Simulation summary

Calculations on hexagonal WC in P-6m2 with GGA-PBEsol yield a B$_0$ of 413 GPa. As measured, it has a bulk modulus of 384 GPa (WC type).
Calculations on niobium sulfide (Nb$_3$S$_4$) in P6$_3$/m, #176 with r²SCAN yield a B$_0$ of 93 GPa.
With PET-OMAD-S (machine-learned potential), we obtain for scandium titanium nitride (ScTi$_3$N$_4$) in Pm$\bar{3}$m, #221 a B$_0$ of 244 GPa.
Calculations on iron gallium carbide (Fe$_3$GaC) in Pm$\bar{3}$m, #221 with GGA-PBE yield a B$_0$ of 220 GPa.
Calculations on Zr6CP5 in C2/m with SevenNet-l3i5 (machine-learned potential) yield a B$_0$ of 135 GPa.
With DFT-LDA, we obtain for ZnCdSeTe in P3m1, #156 a B$_0$ of 55 GPa.
Calculations on barium titanium sulfide in R3m, #160 with GGA-PBEsol yield a B$_0$ of 71 GPa. When BaTiS3 (P63/mmc) is measured, the bulk modulus is 55.4 GPa (powder, synchrotron XRD in a diamond anvil cell).
Calculations on TiMoCu2 in P4mm with EAM (force field) (remark: doubtful: it relaxed to a cell whose proportions differ from the given one's by over 8%) yield a B$_0$ of 127 GPa.
With rev-vdW-DF2, we obtain for B2 IrAl in Pm-3m a B$_0$ of 239 GPa.
With r²SCAN, we obtain for CdHgSeTe in P3m1, #156 a B$_0$ of 44 GPa.
With GGA-PBEsol, we obtain for chromium tantalate in Pmn2$_1$, #31 a B$_0$ of 82 GPa. As measured, CrTaO4 (alloy, P42/mnm) has a bulk modulus of 181 GPa.
With DFT-LDA, we obtain for Zn4SSe2Te in Amm2 a B$_0$ of 69 GPa.
With CHGNet 0.3.0 (machine-learned potential), we obtain for rock-salt cadmium sulphide a B$_0$ of 75 GPa. Experimentally, CdS (P63mc) has a bulk modulus of 64.3 GPa.
Calculations on gallium aluminum phosphide (GaAl$_2$P$_3$) in I$\bar{4}$m2, #119 with DFT-LDA yield a B$_0$ of 89 GPa.
Calculations on Ag5AuSn2 in Pmm2 with PET-OMat-S (machine-learned potential) yield a B$_0$ of 78 GPa.
With GGA-PBE, we obtain for SnSi3O8 in P2/m a B$_0$ of 243 GPa.
With r²SCAN, we obtain for niobium a B$_0$ of 177 GPa. When it is measured, the bulk modulus is 170.3 GPa (bcc).
Calculations on In$_3$GaAs$_2$Bi$_2$ in P$\bar{4}$m2, #115 with GGA-PBE yield a B$_0$ of 40 GPa.
With SevenNet-l3i5 (machine-learned potential), we obtain for Ge$_2$SSe in P4/mmm, #123 a B$_0$ of 57 GPa.
Calculations on Yb3SnO in Pm-3m with GGA-PBEsol yield a B$_0$ of 72 GPa.
With r²SCAN, we obtain for Zr$_2$CO in P4/mmm, #123 a B$_0$ of 231 GPa.
Calculations on CdAl2O4 in R3m with MACE-MPA-0 (machine-learned potential) yield a B$_0$ of 141 GPa.
Calculations on BaPd$_2$PSb in P4mm, #99 with MACE-MPA-0 (machine-learned potential) yield a B$_0$ of 49 GPa.
Calculations on Ir3Pd in Pm-3m (on the lattice of Ni3Pd) with PET-OMat-S (machine-learned potential) yield a B$_0$ of 766 GPa.
Calculations on BiSb6 in C2/m with MACE-MPA-0 (machine-learned potential) yield a B$_0$ of 32 GPa.
With PET-MAD-S 1.6 (machine-learned potential), we obtain for SiGe in P3m1 a B$_0$ of 78 GPa.
Calculations on cubic perovskite KPbBr3 in Pm-3m with revPBE+D3(BJ) yield a B$_0$ of 21 GPa.
Calculations on Sn$_3$GeSi$_6$ in R3m, #160 with PET-MAD-S 1.6 (machine-learned potential) yield a B$_0$ of 67 GPa.
Calculations on Mg$_3$Zn$_3$SSe$_5$ in P3m1, #156 with PET-OMAD-S (machine-learned potential) yield a B$_0$ of 54 GPa.
Calculations on scandium bismuth ruthenium oxide (ScBi$_2$RuO$_6$) in R3, #146 with SevenNet-0 (machine-learned potential) yield a B$_0$ of 88 GPa.
With PBE+D3(BJ), we obtain for ScAsSe2Te in R3m a B$_0$ of 46 GPa.
Calculations on niobium tungsten selenide (NbW$_3$Se$_8$) in P$\bar{6}$m2, #187 with GFN1-xTB (tight binding) yield a B$_0$ of 54 GPa.